DFT (r2SCAN) run on ScIr3B4 (P63/m) finished: cell volume per atom = 10.8 A^3/atom [experimental value: volume 10.69 Å³/atom (diffraction)]
DFT (PBEsol) run on MgHfGa2 (P4/mmm) finished: ΔHf = -0.36 eV per atom
r2SCAN+rVV10, from the Fermi surface run on Ca₃BiTe₂ (P3̄m1) finished: mean free-carrier plasma frequency ωpl = 2.54 eV
DFT (r2SCAN) run on ThS (P6₃/mmc) finished: ΔHf = -1.88 eV per atom [experimental value: ThS (Fm-3m): formation enthalpy -94.5 kcal/mol (single crystal, 298 K)]
DFT (r2SCAN) run on Li2V3Se4 (P-3m1) finished: K0 = 66 GPa
r2SCAN with the coupling to phonons run on ScTi₃Mo₂C₆ (R3̄m) finished: γ (r2SCAN) = 25.22 mJ/(mol K²)
phonons at Γ and the response to a field (r2SCAN) run on SnGeTe₂ (Pmc2₁) finished: static dielectric constant used in AMSET = 23.0, ħω_po = 14 meV
r2SCAN+rVV10 run on (SF₃)(BF₄) (R3m) finished: K0 = 17 GPa
r2SCAN+U run on MgMnGe₃O₈(112̄0) (P6₃mc) finished: ionization potential = 5.83 eV
r2SCAN+D4 run on Lu3C2 (P-3m1) (remark: the magnetic order is undecided) finished: maximum on-site magnetic moment = 0.07 Bohr magnetons, magnetization = 0.12 T, absolute DOS spin polarization at EF = 40 %
hybrid DFT (HSE06) run on CuTeSeBr (P2₁/c) finished: calculated Eg^dir = 1.88 eV
DFT (r2SCAN) run on Sc₂WC₃ (C2/m) finished: ΔHf = -0.55 eV per atom
hybrid DFT (HSE06) run on HgIn₂Te₄ (P2₁2₁2₁) finished: calculated Eg^dir = 1.15 eV [experimental value: HgIn2Te4 (phase not stated): smallest direct gap 0.94 eV]
DFT (r2SCAN) run on Lu4Zr3O12 (P-1) finished: cell volume per atom = 12.8 A^3/atom
hybrid DFT (HSE06) run on Sc₃TaO₇ (C2/m), temperature: 300 finished: HSE06-BTE ratio of four-phonon to total scattering for heat-conducting modes at room temperature = 6.8 %, phonon MFP at 50% of cumulative κL at room temperature from the HSE06 Boltzmann transport equation = 39.3 nm
DFT (r2SCAN) run on BeZnSb₄(001) (P4₁) finished: E_surf = 0.39 J/m²